Calculated properties

Crystal, Method, Volume [A^3/atom], experiment
normal spinel Al2MgO4, DFT-PBEsol, 10, volume 9.87 Å³/atom (diffraction)